Calculations on NbNi₂Al₃ (space group No. 123) with DFT (r2SCAN) yield a volume of 13.3 Å³/atom.

Calculations on BeOsSi (space group No. 107) with r2SCAN0 yield a calculated smallest direct gap of 3.272 eV.

With hybrid DFT (HSE06), we obtain for Cd2HgBeTe4 (space group Cm) a formation energy of -0.44 eV/atom.

With DFT-PBEsol, we obtain for TaTiIr₁₀ (space group No. 47) a density of states within about 0.4 eV of the Fermi level of 0.745 states/eV per atom.

Calculations on Nb2PdS4 (space group C2/m) with PBEsol+DMFT yield a largest lasting moment of a d shell in the paramagnet of 0.128 μB, a largest instantaneous moment of a d shell of 1.671 μB and a mass enhancement of the quasiparticles of 1.138.

Calculations on LuBiO4 (space group P21/c) with r2SCAN+D3(BJ) yield an electron effective mass of 0.33 m_e.

With DFT (LDA), we obtain for Ba2RuZnN (space group P4/mmm) a density of states within about 0.2 eV of the Fermi level of 0.554 states/eV per atom, a shear modulus (Hill average) of 33.84 GPa, a Young's modulus (Hill average) of 87.60 GPa, an elastic constant C11 of 123.3 GPa, an elastic constant C12 of 12.92 GPa and an elastic constant C13 of 30.13 GPa.

Calculations on SrLaBiZrO₆ (space group No. 146) with hybrid DFT (HSE06) yield a calculated band gap of 4.58 eV.

With DFT-PBEsol, we obtain for BaPbSn₂O₆ (space group No. 25) a formation energy of -1.91 eV/atom.

Calculations on orthorhombic perovskite CaVO₃ (at 8 GPa) with MACE-MPA-0 (machine-learned potential) yield a volume of 10.8 Å³/atom.

Calculations on V₂WO₈ (space group No. 1) with DFT-PBEsol yield a formation energy of -2.25 eV/atom.

With MACE-MPA-0 (machine-learned potential), we obtain for In3NAs2 (space group P3m1) (at 1 GPa) a volume of 24.2 Å³/atom.

Calculations on CaF2 (space group P63/mmc) (at 8 GPa) with HSE06+BSE yield a binding energy of the lowest direct exciton of 1.079 eV, an energy of the lowest bright exciton of 7.570 eV and a refractive index at 589 nm with excitons of 1.638. When CaF2 (Fm-3m) at ambient pressure is measured, the exciton binding energy is 1 eV (single crystal, from exciton peak to conduction band bottom, spectra accuracy about 0.6 eV, X-ray emission/quantum yield spectra) and the refractive index is 1.434 (at 589 nm).

Calculations on TiAu₂ (space group No. 139) (+1.5% biaxial strain in the (110) plane) with SOGGA yield a volume of 16.6 Å³/atom. Experiment gives unstrained TiAu2 (I4/mmm) a volume of 16.74 Å³/atom (diffraction).

With DFT (LDA), we obtain for W₃Pt₂ (space group No. 194) (remark: doubtful: it includes the strain energy of another functional's geometry) a formation energy of 0.74 eV/atom.

Calculations on aluminum telluride (space group No. 109) with mBJ+SOC yield an electron effective mass of 0.45 m_e.